{"compound": "NiSb₄Te₇", "space_group": "P-3m1, trigonal", "system": "under 2 GPa", "method": "r2SCAN+rVV10", "computed E_gap [eV]": 0.00}
{"compound": "face-centered cubic argon", "system": "under 4.5 GPa", "method": "r2SCAN meta-GGA", "computed E_gap [eV]": 10.12, "lab value": "Ar (Fm-3m) at ambient pressure: band gap = 14.2 eV (exciton series limit in absorption and reflection)"}
{"compound": "Pd₂Se₃", "space_group": "R-3m, rhombohedral", "method": "r2SCAN+rVV10", "computed E_gap [eV]": 0.00}
{"compound": "baddeleyite-type TiO2", "space_group": "P21/c", "method": "DFT (PBEsol)", "computed E_gap [eV]": 2.25, "lab value": "TiO2 (phase not stated): band gap = 3.03 eV (300 K)"}
{"compound": "Zr₂TiCo₂Si₃", "space_group": "Cmc2₁, orthorhombic", "method": "HSE06 hybrid DFT", "computed E_gap [eV]": 0.00}
{"compound": "ScVNO", "space_group": "P4/mmm, tetragonal", "system": "in the unit cell of LuVNO", "method": "PBEsol+DMFT", "computed E_gap [eV]": 0.95}
{"compound": "KHBr₂", "space_group": "I4/mcm, tetragonal", "system": "+3% shear deformation between [001] and [100]", "method": "PBE0", "computed E_gap [eV]": 6.16}
{"compound": "Ba2OHI", "space_group": "P1", "method": "HSE06 hybrid DFT", "computed E_gap [eV]": 3.59}
{"compound": "BaNiGe₂", "space_group": "R-3m, rhombohedral", "method": "HSE06 hybrid DFT", "computed E_gap [eV]": 0.00}
{"compound": "orthorhombic-I ZrO2", "space_group": "Pbca", "method": "TASK", "computed E_gap [eV]": 4.99, "lab value": "ZrO2 (phase not stated): band gap = 5.8 eV (indirect)"}
{"compound": "Sn₂Se", "space_group": "P6₃/mmc, hexagonal", "method": "HSEsol", "computed E_gap [eV]": 0.00}
{"compound": "IrAl₂", "space_group": "Fm-3m, cubic", "system": "ε = +2% along [111], all other strain components zero", "method": "r2SCAN meta-GGA", "computed E_gap [eV]": 0.00}
{"compound": "TiNbZn₄", "space_group": "F-43m, cubic", "system": "-3% biaxial strain parallel to (001)", "method": "OFR2", "computed E_gap [eV]": 0.00}
{"compound": "Mg₂SnCdSe₄", "space_group": "C2/m, monoclinic", "method": "HSE06 hybrid DFT", "computed E_gap [eV]": 0.78}
{"compound": "C₈H₂₆Ga₂N₄", "space_group": "P-1, triclinic", "method": "HISS", "computed E_gap [eV]": 5.39}
{"compound": "TiFe₂B₄", "space_group": "Immm, orthorhombic", "system": "in the unit cell of TiIr₂B₄", "method": "DFT (PBEsol)", "computed E_gap [eV]": 0.00}